First-principles data

[DFT-PBEsol] ordered CdS₀.₅Te₀.₅ [P3m1], (112̄0) face, 4.3 Å film: electron affinity = 3.48 eV
[AM05] ordered Sn₀.₀₆₂₅Ge₀.₃₁₂₅Si₀.₆₂₅ [P1]: formation energy = 0.04 eV/atom
[DFT-r2SCAN] TiCrC₂ [R3̄m], (112̄0) face, 4.4 Å film (remark: doubtful: it includes the strain energy of another functional's geometry): surface energy = 3.07 J/m2
[r²SCAN+rVV10] ThBiSe [P4/nmm], (101) face, 11.6 Å film (remark: doubtful: it includes the strain energy of another functional's geometry): surface energy = 0.65 J/m2
[HSE06@PBE] MgSiN₂ [P3m1], (112̄0) face, 6.2 Å film: ionization potential = 5.86 eV
[r²SCANh] BiSbTe₃ [P1], neutral missing Te atom (site 9 of 9), 30-atom cell: calculated widest gap near the Fermi level = 0.712 eV, calculated gap between filled and empty levels = 0.712 eV
[DFT-PBE] Li₃PS₂Se₂ [Fmm2], (110) face, 11.6 Å film: electron affinity = 3.72 eV
[DFT-r2SCAN] LaSiGeNbO₈ [I4̄m2]: volume = 12.4 Å³/atom
[PBE+D4] GaAlNP [P3m1], (112̄0) face, 5.3 Å film: electron affinity = 4.40 eV
[DFT-PBE] WTeMo₂O₁₂ [Imm2] (remark: doubtful: it includes the strain energy of another functional's geometry): energy of mixing from WMoO6 and TeMoO6 in the Imma structure = -2.741 meV/atom
[DFT-PBE] matlockite-type BaFCl, (100) face, 6.6 Å film: electron affinity = 1.25 eV
[optB88-vdW] Hf₄CN₃ [R3̄m], B dopant on a N site (site 1 of 2), 16.7% B: density of states within about 0.4 eV of the Fermi level = 0.283 states/eV per atom
[r²SCAN+rVV10] Janus SnSSe [P3m1]: electron effective mass = 0.37 m_e
[DFT-PBE] TlIn₂P₃ [P3m1], (112̄0) face, 4.2 Å film (remark: doubtful: it includes the strain energy of another functional's geometry): surface energy = 0.45 J/m2
[DFT-r2SCAN] Ga₃Al₂InSb₆ [Cm]: mean distance from In to its 5 nearest neighbours = 3.059 Å
[r²SCAN+D3(BJ)] SrCaSbI [P4/mmm], (110) surface, 9.9 Å film: calculated smallest direct gap = 0.819 eV
[DFT-PBEsol] ZrGe₂ [Cmcm], (001) face, 7.5 Å film: surface energy = 1.40 J/m2
[DFT-PBE] Ti₂CN [R3̄m], (112̄0) face, 7.5 Å film (remark: doubtful: it includes the strain energy of another functional's geometry): surface energy = 3.18 J/m2
[r²SCAN+rVV10] Rb₂SbCl₆ [Fm3̄m]: density of states within about 0.2 eV of the Fermi level = 0.356 states/eV per atom
[PET-OMat-S (machine-learned potential)] Zr₃Ag₃Sn₂ [P4mm]: bulk modulus = 90 GPa
[DFT (LDA)] Ga3NAs2 [P3m1], Ge substituting for As (site 1 of 2), 1 in 8: lattice constant a = 3.693 Å, lattice constant c = 9.253 Å, mean distance from the doped site to its 4 nearest neighbours = 2.352 Å, change in volume per atom = -0.233 %
[AM05] ordered Rb₀.₇₅Na₀.₂₅F [Pm3̄m]: bulk modulus = 28 GPa
[RPBE] cubic Mg₂Sn: calculated band gap = 0.00 eV [observed: band gap 0.33 eV (0 K, indirect)]
[PBE+D3] CdO [F4̄3m], (110) face, 10.9 Å film: electron affinity = 5.20 eV
[DFT-PBE] ordered Ti₂In₀.₅Al₀.₅C [P6̄m2], neutral Al-on-Ti antisite (site 1 of 2), 32-atom cell, from the pure elements: formation energy = 1.86 eV
[DFT-PBEsol] CaPd₂As₂ [P4/mmm]: calculated band gap = 0.00 eV [observed: CaPd2As2 (I4/mmm): band gap 0 eV (a metal, no gap)]
[PBE0@PBE] PbSnSe₂ [P4/nmm], (100) face, 6.5 Å film: calculated smallest direct gap = 2.041 eV
[HSE06@PBE] AlSb: calculated smallest direct gap = 2.135 eV [observed: smallest direct gap 2.38 eV (sphalerite)]
[DFT (LDA)] ZrN [I4/mmm], C dopant on a N site, under -0.75% of biaxial strain in the (001) plane, 12.5% C: density of states within about 0.4 eV of the Fermi level = 0.307 states/eV per atom
[DFT (LDA)] ordered In₀.₇₅Ga₀.₂₅Se [P3m1], neutral missing In atom (site 2 of 3), 32-atom cell, from the pure elements (remark: doubtful: it includes the strain energy of another functional's geometry): formation energy = 2.43 eV
[DFT-r2SCAN] MgGeP2 [I-42d], (110) surface, 8.2 Å film: calculated smallest direct gap = 1.279 eV [observed: bulk MgGeP2 (sphalerite, F-43m): band gap 2.0 eV]
[HSE06@PBE] Mo₃Se₂S₄ [P1], two-dimensional (2D) nanosheet, 2 layers: calculated smallest direct gap = 1.819 eV